r²SCAN+U gives the (111) face of Cs2Rb4Mn2O5 (space group No. 136) a surface energy σ of 0.24 J/m².
PBEsol with the coupling to phonons predicts that ScZrTc4 (space group No. 186) has an electronic specific heat coefficient γ of 28.13 mJ/(mol K²).
r²SCAN+rVV10 predicts that ZnSiBi2 (space group I-42d) has a ρ of 7.05 g/cm^3, a signed distance to the hull of all other phases (positive above) of 220 meV/atom, an E_coh of 2.68 eV atom⁻¹ and a total density of states (TDOS) at E_F of 0.01 per eV per atom.
r²SCAN+rVV10 predicts that OsN3F2 (space group No. 2) has a B_0 of 24 GPa.
r2SCAN predicts that the (100) face of ScTi3N4 (space group No. 221) has a surface energy σ of 1.38 J/m².
Meep, on r²SCAN with the gap of HSE06 predicts that YAg3OIBr3 (space group No. 129) has a WGP ER (λ = 193 nm) of 45.1 dB and a transmission of the wire grid at 193 nm of 28 %.
r2SCAN gives orthorhombic bismuth tungstate (space group No. 29) a cell volume per atom of 13.9 A^3/atom. In experiments on it, the volume is 13.53 Å³/atom (296 K, diffraction).
r²SCAN with spin-orbit coupling predicts that K4Cd4W3MoTe8Cl12 (space group No. 146) has an electronic band gap E_g at the r²SCAN+SOC level of 0.94 eV.
Boltzmann equation in PET-MAD, on a structure that the potential relaxed and DFT didn't gives Zn2Ge3O8 (space group No. 212) (temperature: 300) a coherence (tunnelling) conductivity normalised to total κ_L at 300 K (BTE, MLIP force constants) of 4.00 %, a fractional four-phonon scattering rate Γ_4/Γ_tot of heat-carrying phonons at 300 K from the Boltzmann transport equation (BTE) using an ML interatomic potential of 3.0 %, a MFP below which phonons contribute 50% of κ_lat at 300 K (ML potential, BTE) of 144.1 nm, an a-axis lattice thermal conductivity at 300 K (BTE, machine-learned potential) of 11.16 W/m-K, a κ_L along b at 300 K (BTE, MLIP) of 11.16 W/m-K and a lattice contribution to the c-axis thermal conductivity at 300 K from Boltzmann transport theory with a machine learning potential (MLP) of 11.16 W/m-K.
r2SCAN gives the (10-12) surface of Lu3HfPt4Sn4 (space group P-62m) a surface energy σ of 1.30 J/m².
r²SCAN, quasi-harmonic to first order gives Dy8CP6 (space group No. 225) an average linear CTE at 300 K (r2SCAN) of 8.2 ×10⁻⁶ K⁻¹, an average linear thermal expansion coefficient from 300 to 1000 K calculated with r2SCAN of 8.8 ×10⁻⁶ K⁻¹, a r2SCAN-calculated mean Grüneisen constant at 300 K of 1.29 and a (∂P/∂T)_V at 300 K (r2SCAN) of 2.10 MPa/K.
r2SCAN gives Ba5Rh2Pd2Ge4H5F (space group No. 119) a B_0 of 48 GPa.
r²SCAN+U gives the (112) face of Sr5Cu2O8 (space group No. 139) a surface energy σ of 1.05 J/m².
r2SCAN gives Ti5C4H (space group No. 12) a ρ of 4.73 g/cm^3, a signed distance to the hull of all other phases (positive above) of 10 meV/atom, an E_coh of 6.57 eV atom⁻¹ and a total density of states (TDOS) at E_F of 0.32 per eV per atom.
r2SCAN predicts that YB12 (space group Fm-3m) has a calculated E_gap of 0.00 eV. Experimentally, YB12 (Fm-3m) has a band gap of 0 eV (a metal, no gap).
r2SCAN gives Be3MnSe4 (space group No. 121) a ρ of 4.33 g/cm^3, a signed distance to the hull of all other phases (positive above) of 51 meV/atom and an E_coh of 3.98 eV atom⁻¹.
r²SCAN+U, quasi-harmonic to first order predicts that Er2Mo2O7 (space group No. 1) has an orientation-averaged CLTE at 300 K calculated with r²SCAN+U of 3.5 ×10⁻⁶ K⁻¹, a linear expansion coefficient α averaged over 300–1000 K using r2SCAN with a Hubbard U correction of 4.6 ×10⁻⁶ K⁻¹, an average Grüneisen parameter at 300 K (r2SCAN+U) of 0.62 and a r2SCAN+U thermal pressure coefficient at 300 K of 1.61 MPa/K.
r²SCAN+rVV10 gives CdZnInOF5 (space group No. 35) a shear modulus G of 28 GPa and a Young's modulus (Y) of 77 GPa.
r2SCAN gives Zr4Nb3VC4N4 (space group P4mm) a calculated E_gap of 0.00 eV.
PBEsol gives Sc3SiO (space group No. 221) a calculated E_gap of 0.00 eV.
r2SCAN gives the (201) face of Ti4N3 (space group No. 65) a surface energy σ of 1.69 J/m².
HSE06 gives Ga2Si2O7 (space group No. 15) a calculated E_gap of 5.94 eV.
HSEsol gives CsGaTe2 (space group No. 15) a cell volume per atom of 39.9 A^3/atom.
Boltzmann equation in r²SCAN gives Pb2GeTa4O13 (space group No. 1) (temperature: 300) a direction-averaged lattice contribution to the thermal conductivity at 300 K from Boltzmann transport theory at the r2SCAN level of 1.76 W/m-K, a lowest principal lattice thermal conductivity at 300 K from the phonon Boltzmann equation with r2SCAN force constants of 1.49 W/m-K, an anisotropy factor κ_lat(max)/κ_lat(min) at T = 300 K from the BTE with the r2SCAN meta-GGA of 1.36, a r2SCAN average phonon linewidth-to-frequency ratio at 300 K of 3.3 % and a coherence fraction κ_C/(κ_P + κ_C) at 300 K from r2SCAN BTE calculations of 27.41 %.
anisotropic Eliashberg theory in r²SCAN predicts that Sc3Rh4Al (space group No. 166) has a r2SCAN superconducting critical temperature from the anisotropic Eliashberg equations with any spin–orbit coupling (SOC) correction applied of 0.0 K.
r2SCAN gives LiTiO2 (space group P-4m2) a ρ of 4.01 g/cm^3, a signed distance to the hull of all other phases (positive above) of 29 meV/atom, an E_coh of 5.83 eV atom⁻¹ and a total density of states (TDOS) at E_F of 0.17 per eV per atom. In the lab, LiTiO2 (Fm-3m) shows a density of 3.8 g/cm³ (powder, cubic, disordered Li and Ti).
r²SCAN+rVV10 gives the (111) face of Ba2AgP (space group No. 225) (remark: may be polar) a surface energy σ of 0.70 J/m².
derived from AMSET without the carriers' screening of phonons (r²SCAN's bands fitted to HSE06's, with spin-orbit coupling), and from the phonons' Boltzmann equation (r²SCAN+rVV10) predicts that In3AsS3 (space group No. 8) has an n-type zT_max at 600 K with κ_lat extrapolated from 300 K of 0.15.
r2SCAN predicts that Ba3LaO4 (space group No. 12) has a net magnetic moment μ of 0.00 μ_B/atom.
HSE06 gives CuGeSiAs3 (space group No. 9) a cell volume per atom of 21.3 A^3/atom.
r2SCAN predicts that TiRu3O8 (space group P21/c) has a B_0 of 258 GPa.
r2SCAN gives Sc2Tc3Ni (space group No. 166) a ρ of 7.66 g/cm^3, an E_coh of 5.60 eV atom⁻¹ and a total density of states (TDOS) at E_F of 0.818 per eV per atom.